Computed values

* orthorhombic Cr$_{2}$O$_{4}$Sr (space group Pnma): HSE06 volume 11 Å³ per atom; vs experiment: Cr2O4Sr (Pmmn): volume 12.51 Å³/atom (diffraction)
* α-BMo, (105) surface plane: r2SCAN surface formation energy 3.1 J/m²
* Ti8N7 (space group Fm-3m): r2SCAN D$_{calc}$ 5.29 g cm⁻³, signed distance to the hull of all other phases (positive above) 18 meV atom⁻¹, E$_{coh}$ per atom 6.59 eV/atom, N(E$_{F}$) 0.64 per eV per atom
* trigonal CMg$_{12}$NO$_{13}$Ti$_{3}$ (space group P3m1): r2SCAN modulus of rigidity 135 GPa, elastic modulus (E) 324 GPa
* Sc2TaCo3 (space group Cmmm): r2SCAN maximum magnetic moment on an individual atom 1.35 μ_B, magnetization 0.28 T, absolute value of the spin polarization at E$_{F}$ 60 %, energy of the lowest non-ferromagnetic order relative to the ferromagnetic state 69 meV per magnetic atom
* tetragonal BaPd$_{2}$Sb$_{2}$ (space group P4/nmm), (103) surface plane: r2SCAN vacuum work function 3.7 eV
* triclinic I$_{4}$NbO$_{2}$Ta (space group P1): G0W0 from r2SCAN (with r2SCAN's spin-orbit coupling added) calculated min. direct gap (G0W0, incl. SOC) 1.81 eV, calculated G0W0+SOC direct–fundamental gap difference 0.10 eV
* rhombohedral ordered In$_{0.5}$Ga$_{1.5}$O$_{3}$ (space group R-3): r2SCAN D$_{calc}$ 6.69 g cm⁻³, E$_{coh}$ per atom 4.74 eV/atom
* tetragonal Be$_{4}$Cu$_{3}$Pd (space group I4/mmm), (100) surface plane: r2SCAN vacuum work function 5.1 eV
* monoclinic MgO$_{3}$Pd (space group P2$_{1}$/c): r2SCAN+rVV10 formation energy from the elements -1.5 eV/atom
* cubic PtZn$_{4}$ (space group P2$_{1}$3): r2SCAN net magnetic moment μ 0.0 μ_B/atom
* full-Heusler GeRu$_{2}$Ti, (110) surface plane: r2SCAN vacuum work function 4.4 eV
* KGa3Al2SnP6 (space group R3m): HSE06 calculated minimum vertical gap between the valence and conduction bands 1.13 eV, D$_{calc}$ 3.45 g cm⁻³, signed distance to the hull of all other phases (positive above) 47 meV atom⁻¹
* Ba3Cu2O5 (space group Immm): r2SCAN+U maximum magnetic moment on an individual atom 0.51 μ_B, magnetization 0.00 T, energy of the lowest non-ferromagnetic order relative to the ferromagnetic state -127 meV per magnetic atom
* rhombohedral AsHgP (space group R3m): a photodiode's simulation (drift-diffusion, with HSE06's gap and carriers and r2SCAN+rVV10's spectrum) (remark: for evenly absorbed light, since the calculation absorbs none) photodiode 3 dB bandwidth 6.99 GHz, saturation photocurrent per unit area 1205.8 A/cm²
* cubic Be$_{3}$Se$_{4}$Zn (space group P-43m): r2SCAN D$_{calc}$ 4.57 g cm⁻³, signed distance to the hull of all other phases (positive above) 25 meV atom⁻¹, E$_{coh}$ per atom 3.76 eV/atom